| Formula | Space group | System | Theory | Remark | Computed band gap [eV] | lab value |
|---|---|---|---|---|---|---|
| Ag8Al | I4/mmm | - | DFT-HSE06 | - | 0.00 | - |
| Na2CsPO4 | I-42m, #121 | on the lattice of CsNa2VO4 | DFT-r2SCAN | - | 4.37 | - |
| Mg2Sc6O (magnesium scandium oxide) | Fm-3m, #225 | -4.5% biaxial strain in the (110) plane | revTPSS | - | 0.00 | - |
| ZrW2Se8 (zirconium tungsten selenide) | P-3m1, #164 | - | HSEsol | - | 0.80 | - |
| Mn6Si3Ge | R3m | at 12 GPa | SOGGA | - | 0.00 | - |
| Mo-Co compound Mo7Co6 | R-3m, #166 | +3% uniaxial strain along [1-100] | DFT-PBEsol | - | 0.00 | - |
| Mg2CoCuO6 (magnesium cobalt copper oxide) | R3, #146 | on the lattice of Mg2IrCuO6 | DFT-r2SCAN | - | 0.00 | - |
| LaBiS (lanthanum bismuth sulfide) | P4/nmm, #129 | -1.6% biaxial strain in the (001) plane | DFT-HSE06 | - | 0.00 | - |
| Bi2InS4I | C2/m | - | RS-DDH | - | 2.11 | - |
| U-Pt-Cu compound UPt4Cu | F-43m, #216 | - | DFT-r2SCAN | - | 0.00 | - |
| SmSF | P4/nmm, #129 | at 16 GPa | DFT-HSE06 | doubtful | 0.87 | SmSF (P4/nmm) at ambient pressure: band gap 2.53 eV (optical absorption edge) |
| GeSiO4 | I41md, #109 | +3% biaxial strain in the (001) plane | GW (G0W0@PBE) | - | 5.31 | - |
| Cu3ZnAl2 | Imma | -3.6% biaxial strain in the (001) plane | MGGAC | - | 0.00 | - |
| Y-Pt-Ni compound YPt2Ni | P4/mmm, #123 | - | DFT-r2SCAN | - | 0.00 | - |
| Ca8Cu | Fm-3m | - | DFT (LDA) | - | 0.00 | - |
| Al2SnN (aluminum tin nitride) | P63/mmc, #194 | on the lattice of Sc2SnN | DFT-HSE06 | - | 0.00 | - |